DFT results

compound  space group  method  remark  result  measured
triuranium silicide  #140  LAK  -  spin moment at the U site 2.13 μB  -
α-InCl  P213  BEEF-vdW, with its ensemble's spread  -  enthalpy of formation -1.02 eV per atom  formation enthalpy -186.2 kJ/mol (298.15 K)
hcp rhenium  #194  vdW-DF-cx  -  vL 5.48 km/s; transverse speed of sound 2.95 km/s; θD 401 K  longitudinal speed of sound 5.36 km/s (298 K), transverse speed of sound 2.93 km/s (hcp), Debye temperature 430 K (hcp)
MnWO4  P2/c  r²SCAN+D3  D3 may have made this false  volume per atom 11.3 Å^3/atom  volume 11.58 Å³/atom (diffraction)